Ho(CH3ON)2(HCO2)3 (C2): theory against experiment

Volume
- calculated, r2SCAN: 9.75 Å³/atom
- expt.: 9.94 Å³/atom (293 K, diffraction)